Calculations on Nb13ZrSc (space group I4mm, no. 107) with r²SCAN (remark: the magnetic order is undecided) yield a maximum on-site magnetic moment of 0.18 Bohr magnetons, a saturation magnetisation μ_0M_s of 0.02 T, an absolute spin polarisation at the Fermi level of 2 % and a FM stabilisation energy against the most favourable competing order of 1 meV per magnetic atom.
Calculations on Cd2Sc2O (space group P4/nmm, no. 129) with r2SCAN+rVV10 (remark: the magnetic order is undecided) yield a maximum on-site magnetic moment of 0.17 Bohr magnetons, a saturation magnetisation μ_0M_s of 0.03 T, an absolute spin polarisation at the Fermi level of 23 % and a FM stabilisation energy against the most favourable competing order of 0.0 meV per magnetic atom.
Calculations on BeNi7 (space group Fm-3m, no. 225) with r²SCAN yield a maximum on-site magnetic moment of 0.78 Bohr magnetons, a saturation magnetisation μ_0M_s of 0.60 T, an absolute spin polarisation at the Fermi level of 63 % and a FM stabilisation energy against the most favourable competing order of 66 meV per magnetic atom.
With r²SCAN, we obtain for double perovskite IrSm2LiO6 (remark: 4f moments left out) a maximum on-site magnetic moment of 0.80 Bohr magnetons, a saturation magnetisation μ_0M_s of 0.00 T and a FM stabilisation energy against the most favourable competing order of -6 meV per magnetic atom.
Calculations on MoVNb2Se6 (space group P6_322, no. 182) with r²SCAN yield a maximum on-site magnetic moment of 2.34 Bohr magnetons, a saturation magnetisation μ_0M_s of 0.17 T and a FM stabilisation energy against the most favourable competing order of 6 meV per magnetic atom.
Calculations on Th2S3-type titanium(III) oxide with r2SCAN+U yield a maximum on-site magnetic moment of 0.58 Bohr magnetons, a saturation magnetisation μ_0M_s of 0.00 T and a FM stabilisation energy against the most favourable competing order of -67 meV per magnetic atom.
With r²SCAN, we obtain for CrTaGe (space group P-62m, no. 189) a maximum on-site magnetic moment of 2.49 Bohr magnetons, a saturation magnetisation μ_0M_s of 0.59 T, an absolute spin polarisation at the Fermi level of 54 % and a FM stabilisation energy against the most favourable competing order of 30 meV per magnetic atom.
With r²SCAN, we obtain for GdAu3O6 (space group P63/mmc) (remark: the magnetic order is undecided) a maximum on-site magnetic moment of 6.87 Bohr magnetons, a saturation magnetisation μ_0M_s of 0.52 T and a FM stabilisation energy against the most favourable competing order of 0.0 meV per magnetic atom.
Calculations on V6Cr2TlRbO16 (space group P1, no. 1) with r2SCAN+U (remark: the magnetic order is undecided) yield a maximum on-site magnetic moment of 2.39 Bohr magnetons, a saturation magnetisation μ_0M_s of 0.47 T and a FM stabilisation energy against the most favourable competing order of 1 meV per magnetic atom.
With r²SCAN, we obtain for Gd2Au4O9 (space group P42/mnm) (remark: the magnetic order is undecided) a maximum on-site magnetic moment of 6.87 Bohr magnetons, a saturation magnetisation μ_0M_s of 0.00 T and a FM stabilisation energy against the most favourable competing order of -1 meV per magnetic atom.
Calculations on V2Nb3O6 (space group P6_3/mcm, no. 193) with r2SCAN+U yield a maximum on-site magnetic moment of 2.20 Bohr magnetons, a saturation magnetisation μ_0M_s of 0.00 T, an absolute spin polarisation at the Fermi level of 0.00 % and a FM stabilisation energy against the most favourable competing order of -170 meV per magnetic atom.
Calculations on Cu3O4 (space group P2_1/c, no. 14) with r2SCAN+U yield a maximum on-site magnetic moment of 0.61 Bohr magnetons, a saturation magnetisation μ_0M_s of 0.00 T and a FM stabilisation energy against the most favourable competing order of -15.1 meV per magnetic atom.
Calculations on Ca122 (space group P-3m1, no. 164) with r²SCAN yield a maximum on-site magnetic moment of 3.07 Bohr magnetons, a saturation magnetisation μ_0M_s of 0.00 T, an absolute spin polarisation at the Fermi level of 0.00 % and a FM stabilisation energy against the most favourable competing order of -135 meV per magnetic atom. As measured, CaFe2As2 (orthorhombic low-temperature phase, Fmmm) has an ordered moment of 0.8 μB (single crystal, for Fe, neutron diffraction).
With r²SCAN, we obtain for cubic pyrochlore Re2Cd2O7 a maximum on-site magnetic moment of 0.90 Bohr magnetons, a saturation magnetisation μ_0M_s of 0.00 T, an absolute spin polarisation at the Fermi level of 0.00 % and a FM stabilisation energy against the most favourable competing order of -4 meV per magnetic atom.
Calculations on 2H-CrS2 (space group P63/mmc) with HSE06+D3 yield a maximum on-site magnetic moment of 2.01 Bohr magnetons and a saturation magnetisation μ_0M_s of 0.00 T.
Calculations on PbCu2O4 (space group I41/a) with r2SCAN+U yield a maximum on-site magnetic moment of 0.63 Bohr magnetons, a saturation magnetisation μ_0M_s of 0.00 T and a FM stabilisation energy against the most favourable competing order of -5 meV per magnetic atom.
With r²SCAN, we obtain for Mn2YSi2 (space group I4/mmm, no. 139) a maximum on-site magnetic moment of 2.38 Bohr magnetons, a saturation magnetisation μ_0M_s of 0.00 T, an absolute spin polarisation at the Fermi level of 0.00 % and a FM stabilisation energy against the most favourable competing order of -28 meV per magnetic atom. In the lab, it shows an ordered moment of 2.4 μB (for Mn, 80 K, neutron powder diffraction).
Calculations on brownmillerite Fe2Sr2O5 (space group Ima2, no. 46) with r2SCAN+U yield a maximum on-site magnetic moment of 3.89 Bohr magnetons, a saturation magnetisation μ_0M_s of 0.00 T and a FM stabilisation energy against the most favourable competing order of -238 meV per magnetic atom. Measurements on Fe2Sr2O5 (Pnma) find an ordered moment of 4.5 μB (for Fe, 77 K).
With HSE, we obtain for Cr2Ni2Ge2O9 (space group P-3c1, no. 165) a maximum on-site magnetic moment of 2.42 Bohr magnetons, a saturation magnetisation μ_0M_s of 0.00 T and a FM stabilisation energy against the most favourable competing order of -48 meV per magnetic atom.
Calculations on CoFe6Ti (space group I4/mmm, no. 139) with r²SCAN yield a maximum on-site magnetic moment of 2.68 Bohr magnetons, a saturation magnetisation μ_0M_s of 1.82 T and an absolute spin polarisation at the Fermi level of 17 %.
With r2SCAN+rVV10, we obtain for manganese telluride (space group P4/nmm, no. 129) a maximum on-site magnetic moment of 4.19 Bohr magnetons, a saturation magnetisation μ_0M_s of 0.00 T and a FM stabilisation energy against the most favourable competing order of -340 meV per magnetic atom. Measurements on MnTe (NiAs type, P63/mmc) find an ordered moment of 5 μB (for Mn).
Calculations on Y3N2 (space group R-3m, no. 166) with r2SCAN+D4 yield a maximum on-site magnetic moment of 0.08 Bohr magnetons, a saturation magnetisation μ_0M_s of 0.00 T and an absolute spin polarisation at the Fermi level of 0.00 %.
Calculations on Ni2FeMnB4 (space group Imm2, no. 44) with r²SCAN yield a maximum on-site magnetic moment of 2.30 Bohr magnetons, a saturation magnetisation μ_0M_s of 0.00 T, an absolute spin polarisation at the Fermi level of 0.00 % and a FM stabilisation energy against the most favourable competing order of -22 meV per magnetic atom.
Calculations on Ti2O2Te (space group P4_2/nmc, no. 137) with r2SCAN+U yield a maximum on-site magnetic moment of 0.69 Bohr magnetons, a saturation magnetisation μ_0M_s of 0.27 T and a FM stabilisation energy against the most favourable competing order of 4 meV per magnetic atom.